DFT results

Compound & Space group & Case & experiment & Functional & Remark & Result \\
\hline
Mn3Ir5 & Cmmm & Cu substituting for Mn (next to 10 Ir and 2 Mn), 1 in every 12 substituted & - & SevenNet-l3i5 (machine-learned potential) & - & substitution energy 0.81 eV \\
GaSe & P-6m2 & Sn substituting for Se (site 1 of 2), 1 in every 16 substituted & undoped GaSe (hexagonal layered, P-6m2): band gap 2.01 eV (300 K, photoluminescence) & HSE06+D3(BJ) & doubtful & theoretical widest gap near the Fermi level 0.716 eV \\
In3SbTe2 & C2/m & P substituting for Te, 1 in every 10 substituted & - & DFT (PBEsol) & - & lattice constant a 7.407 Å; lattice constant b 12.88 Å; lattice constant c 4.289 Å; mean distance from the doped site to its 6 nearest neighbours 2.790 Å; change in volume per atom -2.236 % \\
Ga3BN3P(11-20) surface & P3m1 & thickness t = 7.9 Å & - & DFT (PBEsol) & - & surface energy 1.50 J/m2 \\